Calculated properties

Q: What does sX-LDA give for CsAlS2 (#15) (+2.4% [010] uniaxial strain, lateral dimensions fixed)?
A: The theoretical smallest direct gap is 3.758 eV.

Q: What does PET-MAD-S 1.6 (machine-learned potential) give for FrKAg2Te2 (#164)?
A: The formation energy is -0.75 eV/atom.

Task: estimate the CHGNet 0.3.0 (machine-learned potential) result for SnS2 (Fd-3m) (-2.4% uniaxial strain along [001]).
Answer: volume 24.7 Å³/atom

Task: estimate the DFT (PBEsol) result for PtMn (#221) (remark: not the ground state).
Answer: net magnetic moment 2.23 μB/atom

Q: What does DFT-LDA give for ordered PbS0.2Se0.2Te0.6 (#160)?
A: The elastic Debye temperature is 205.7 K.

Task: estimate the DFT (PBEsol) result for ordered GaP0.5As0.25Sb0.25 (#121) (remark: without LO-TO splitting).
Answer: highest zone-center phonon frequency 333 cm-1

Task: estimate the DFT (PBEsol) result for GeSi7 (Pmm2).
Answer: theoretical band gap 0.41 eV

Task: estimate the r2SCAN meta-GGA result for Sr2AuP (#160).
Answer: formation energy -1.01 eV/atom

Q: What does DFT-LDA give for ZrPb2S3Se3 (#156) (remark: doubtful: it includes the strain energy of another functional's geometry)?
A: The formation energy is -0.55 eV/atom.

Task: estimate the HSE06 hybrid DFT result for ordered CaTe0.6S0.2Se0.2 (#8).
Answer: mean distance from the Ca site to its 6 nearest neighbours 3.084 Å

Experiment gives YAlO3 (P63/mmc) a volume of 12.34 Å³/atom (diffraction).
Q: What does PBEsol+U give for YAlO3 (R-3c)?
A: The volume is 10.0 Å³/atom.

Q: What does PET-OMat-S (machine-learned potential) give for RhCu3 (#65)?
A: The lowest optical phonon at the zone centre (negative if imaginary) is 82.86 cm⁻¹.

Q: What does MACE-MPA-0 (machine-learned potential) give for Ca2AuMg (#123)?
A: The formation energy is -0.39 eV/atom.

Experiment gives In0.5Al0.5N (alloy, wurtzite, P63mc) an optical gap of 2.56 eV (film, sputtered on sapphire, degenerate n-type 10^20-10^21 cm-3, Burstein-Moss shifted).
Q: What does HSE06@PBE give for ordered In0.5Al0.5N (#156) (+1.5% [0001] uniaxial strain)?
A: The theoretical band gap is 1.91 eV.

Q: What does DFT (PBEsol) give for Z-phase TaCrN (P4/nmm) (+1.5% biaxial strain in the (001) plane)?
A: The density of states within about 0.2 eV of the Fermi level is 0.386 states/eV per atom, the energy relative to the unstrained cell is 11.70 meV/atom and the mean in-plane stress, positive in tension is 10.91 GPa.

Q: What does BLYP give for SrAg2SnSi (#107)?
A: The formation energy is -0.26 eV/atom.

Task: estimate the SG4 result for Sc3Pd2Ag (P4/mmm).
Answer: bulk modulus 109 GPa

Task: estimate the PET-OMat-S (machine-learned potential) result for Zr4Co4ZnAg (#12).
Answer: bulk modulus 135 GPa

Task: estimate the DFT (PBEsol) result for ZnSiPAs (#9).
Answer: mean electron effective mass 0.34 m_e

Task: estimate the PET-MAD-S 1.6 (machine-learned potential) result for Pd4CuSi3 (#123).
Answer: lowest optical phonon at the zone centre (negative if imaginary) 23.90 cm⁻¹

Task: estimate the r2SCAN meta-GGA result for Sr2PdZnN (#123).
Answer: phonon-limited resistivity at 300 K 38.3 μΩ cm

Q: What does AM05 give for MnRu (#51)?
A: The theoretical band gap is 0.00 eV.

Task: estimate the DFT (PBEsol) result for IrSn2 (#225).
Answer: electron-phonon coupling constant λ 0.500 and electrons' mean free path at 300 K 7.906 nm

Measurements on PbTe (Fm-3m) find a highest zone-centre phonon of 31.7 cm⁻¹ (a transverse optical mode, at 300 K).
Q: What does DFT (PBEsol) give for PbTe (P63/mmc) (remark: without LO-TO splitting)?
A: The highest zone-center phonon frequency is 108 cm-1.

Q: What does HSE06 hybrid DFT give for CuBC4N4 (P-43m) (-0.8% biaxial strain in the (001) plane)?
A: The theoretical smallest direct gap is 4.979 eV.

Q: What does DFT (PBEsol) give for BaMgAl2Si (#44)?
A: The theoretical band gap is 0.00 eV.

Q: What does DFT (PBEsol) give for Al4NPAs2 (#6) (constrained to the Ga4NPAs2 lattice)?
A: The theoretical band gap is 0.00 eV.

Task: estimate the DFT (PBEsol) result for In3SnPb2Sb3 (#146).
Answer: bulk modulus 41 GPa

Task: estimate the r2SCAN+D3(BJ)-ATM result for Ba3In4O9 (#146).
Answer: mean electronic relative permittivity 4.301, long-wavelength refractive index (mean over directions) 2.074 and birefringence (extraordinary less ordinary index) 0.042

Q: What does BLYP give for Ba2CoIr3As4 (#21)?
A: The density of states within about 0.4 eV of the Fermi level is 0.598 states/eV per atom, the spin polarisation near the Fermi level is 8.10 % and the largest spin moment on one atom is 0.607 μB.

Q: What does DFT (PBEsol) give for ordered Cd0.5Hg0.5Se0.5Te0.5 (#25)?
A: The lowest optical phonon at the zone centre (negative if imaginary) is 23.25 cm⁻¹, the mean lattice thermal conductivity at 300 K is 1.330 W/(m K) and the mean lattice thermal conductivity at 300 K with a single isotope of each element is 1.335 W/(m K).

Task: estimate the optPBE-vdW result for CuAsTe (#164).
Answer: formation energy 0.01 eV/atom